First-principles data

PBE run on silicon dioxide (space group C2/c), -2.25% biaxial strain parallel to (001) finished: lattice parameter a = 8.751 Å, b-axis lattice constant = 4.887 Å, crystal density = 2.243 g/cm3, average nearest-neighbor distance = 1.630 Å, minimum distance from O to its nearest neighbors = 1.624 Å, longest O bond length in the first coordination shell = 1.638 Å [experiment: unstrained SiO2 (phase not stated): density 2.6 g/cm³ (298 K)]
PBE+D3(BJ) run on ordered BiSeI0.5Cl0.5 (space group Pmn21) finished: harmonic average of the effective mass of holes over crystal directions = 0.743 m_0
LDA run on rock-salt CdTe (space group Fm-3m) finished: crystal density = 7.575 g/cm3, average nearest-neighbor distance = 2.974 Å, lattice parameter a = 5.948 Å, average nearest-neighbor distance at the 6-coordinate Cd site = 2.974 Å [experiment: CdTe (F-43m): density 5.86 g/cm³ (300 K)]
PET-MAD-S 1.6 (machine-learned potential) run on Ta4NbP5 (space group P-6m2) finished: wavenumber of the lowest-lying optical phonon at the Brillouin zone centre (negative if imaginary) = 75.27 cm^-1
PET-OMat-S+D3(BJ) (machine-learned potential) run on ordered Ga0.8Al0.2P0.2As0.8 (space group Cm) finished: formation energy from the elements = -0.33 eV atom⁻¹
SevenNet-l3i5 (machine-learned potential) run on cubic PbTiO3 (space group Pm-3m), started as Pm-3m finished: V/N = 12.5 Å³/atom [experiment: PbTiO3 (P4mm): volume 12.63 Å³/atom (diffraction)]
PET-MAD-S 1.6 (machine-learned potential) run on WC-type MoN (space group P-6m2), -2% uniaxial strain along [1-100] finished: wavenumber of the lowest-lying optical phonon at the Brillouin zone centre (negative if imaginary) = 308.0 cm^-1
SevenNet-0 (machine-learned potential) run on Pb2Pd3Ge (space group R-3m) finished: V/N = 19.7 Å³/atom